DFT results

formula, symmetry, system, method, remark, result, observed
(101̄0)-oriented hexagonal SrAs surface, P6̄2m, d_slab = 14.3 Å, PBE, doubtful: it includes the strain energy of another functional's geometry, γ_surf 0.9 J/m², -
monoclinic Ti₃SrBa₂O₉, Pm, "neutral V_Ti center (site 2 of 2), simulation box of 30 atoms", PBEsol, doubtful: it relaxed to a cell whose proportions differ from the given one's by over 8%, calculated largest energy gap near the Fermi level 2.400 eV; calculated E_LUMO − E_HOMO 0.000 eV, -
monoclinic Zn₇MgO₈, Pm, "neutral V_O center (site 3 of 8), relative to the pure elements, supercell of 32 atoms", r2SCAN, -, formation energy 4.2 eV, -
tetragonal Cu₂STe, P4mm, "isolated sheet, 1L", LDA, doubtful, DOS within ~0.2 eV of E_F 0.432 states/eV per atom, -
cubic AlN, F4̄3m, -, optB88-vdW, -, bulk modulus 192 GPa, "AlN (wurtzite, P63mc): bulk modulus 207.9 GPa"
PtSnS₄, -, isolated sheet, PBE, -, VBM depth below vacuum 6.1 eV, -
(110)-oriented cubic AgSe surface, F4̄3m, d_slab = 12.4 Å, PBEsol, -, average nearest-neighbor distance ⟨d_NN⟩ 2.510 Å; geometric slab thickness excluding atomic radii 10.70 Å; smallest interatomic separation 2.504 Å, -
SiGe, P-6m2, "N substituting for Ge, under +0.8% of biaxial strain in the (0001) plane, 1 in 18", LDA, doubtful, total spin magnetic moment of the cell 0.367 μ_B; maximum local spin moment 0.176 μ_B, -
GaTlSSe, -, "neutral S_Se center in a sheet, simulation box of 36 atoms", PBE, -, separation of the outermost nuclei along the surface normal 5.127 Å; average outward breathing displacement of the defect's nearest neighbours -0.001 Å; displacement d_max of the most displaced host atom 0.018 Å, -
rhombohedral ZrSSe, R3m, "isolated sheet, 3 layers thick", PBE+D3(BJ), -, average nearest-neighbor distance ⟨d_NN⟩ 2.617 Å; separation of the outermost nuclei along the surface normal 15.61 Å; average spacing between neighboring layers 6.175 Å, -
Sn₂AuPd, -, "(101̄0)-cut slab, around 15 angstroms thick, outermost tin swapped out for antimony", PBEsol, -, WF 4.7 eV, -
orthorhombic Sn₃Si₅Ge₈, Pmm2, "Sb_Si center (site 3 of 4), on 1 of 10 sublattice sites", PBE, -, a-axis lattice constant 4.178 Å; unit cell dimension b 8.308 Å; length of lattice vector c 11.71 Å; average bond length at the dopant site (4 nearest neighbors) 2.699 Å; relative change in volume per atom 2.587 %, -
(112̄0)-oriented rhombohedral AlBAs₂ surface, R3m, d_slab = 9.1 Å, LDA, -, average nearest-neighbor distance ⟨d_NN⟩ 2.132 Å; geometric slab thickness excluding atomic radii 8.253 Å; smallest interatomic separation 2.029 Å, -
GaAu, -, "(001)-cut slab, roughly 13 angstroms thick", RPBE, -, DOS within ~0.2 eV of E_F 0.358 states/eV per atom, -
monoclinic Mn₅O₈, C2/m, -, PBE+U, -, maximum local spin moment 4.520 μ_B, "ordered moment 2.4 μB (for Mn, 9 K, neutron powder diffraction)"
(111)-oriented cubic Sn₂Au surface, Fm3̄m, d_slab = 15.4 Å, r2SCAN+SOC, doubtful, DOS within ~0.2 eV of E_F 0.482 states/eV per atom, -
rhombohedral GeSe, -, "neutral V_Se center, simulation box of 32 atoms", HSE06, -, calculated largest energy gap near the Fermi level 0.606 eV; calculated E_LUMO − E_HOMO 0.606 eV, "undoped GeSe (Pnma): band gap 1.08 eV (powder, optical reflectance)"
wurtzite InSb, P63mc, "(10-10) surface, 3.9 Å film", LDA, -, VBM depth below vacuum 5.0 eV, InSb (F-43m): ionisation energy 4.8 eV (photoemission threshold)
rhombohedral Ir₃Zr₂Li₃B, R3m, "S_B center, on 1 of 4 sublattice sites", PBEsol, -, DOS within ~0.4 eV of E_F 0.496 states/eV per atom, -
rhombohedral Si₅Ge₂Sn₃, R3m, -, MACE-MPA-0 (machine-learned potential), -, elastic stiffness constant C44 23.75 GPa; Hill-averaged Poisson ratio 0.328; empirically predicted hardness H_V 4.040 GPa, -
delafossite CoPdO₂, R3̄m, -, PBE, doubtful, DOS within ~0.2 eV of E_F 0.205 states/eV per atom; average Fermi velocity 4.142 10⁵ m/s, -
BiCl, C2/m, "neutral Cl vacancy (site 2 of 2), 24-atom cell, Cl-rich", vdW-DF, doubtful: it includes the strain energy of another functional's geometry, formation energy 2.3 eV, -
Pt3Se4Te2, P3m1, "sheet, 1 layer", PBE+D3(BJ), doubtful, WF 4.7 eV, -
(010)-oriented orthorhombic NiCoB₂ surface, Amm2, d_slab = 8.6 Å, r2SCAN, doubtful: it includes the strain energy of another functional's geometry, γ_surf 2.9 J/m², -
monoclinic SnMnSb₂O₈, C2/m, -, PET-OMat-S (machine-learned potential), -, bulk modulus 48 GPa, -
tetragonal Al₄CuTi, I4/mmm, -, PBEsol, -, shear modulus (VRH average) 43.64 GPa; VRH Young's modulus 111.3 GPa; elastic stiffness constant C11 99.88 GPa; elastic stiffness constant C12 74.09 GPa; elastic stiffness constant C13 55.75 GPa; elastic stiffness constant C33 186.3 GPa, -
IrSi, -, "(100)-cut slab, around 8 angstroms thick, outermost silicon swapped out for copper", optB86b-vdW, -, DOS within ~0.2 eV of E_F 0.645 states/eV per atom, -
TiNiGe2, Pmn21, -, LDA, doubtful: it includes the strain energy of another functional's geometry, formation energy per atom -0.3 eV atom⁻¹, -
Hf3VSe8, -, "As substituting for Se (next to 3 Hf) in a sheet, 12.5% As", PBE, doubtful: the cell isn't fully relaxed, DOS within ~0.4 eV of E_F 0.479 states/eV per atom; spin polarization P close to the Fermi level 39.55 %; total spin magnetic moment of the cell 0.774 μ_B; maximum local spin moment 1.020 μ_B, -
orthorhombic ReMo₂WS₈, Pmm2, "neutral Wᵢ center, simulation box of 24 atoms", GFN1-xTB (tight binding), "doubtful: the cells may differ in a second way, such as a distortion that only some of them made, so their differences needn't come from the stated change", DOS within ~0.4 eV of E_F 0.191 states/eV per atom, -
(112̄0)-oriented hexagonal-diamond Ge surface, P6₃/mmc, "slab thickness 12.0 Å, H-passivated", PET-MAD-S 1.6 (machine-learned potential), -, E_surf with the bulk solid and H₂ molecules as reference states 0.435 J/m², -
(311)-oriented W surface, -, d_slab = 6.7 Å, PBE, -, average nearest-neighbor distance ⟨d_NN⟩ 2.578 Å; geometric slab thickness excluding atomic radii 5.848 Å; smallest interatomic separation 2.489 Å, -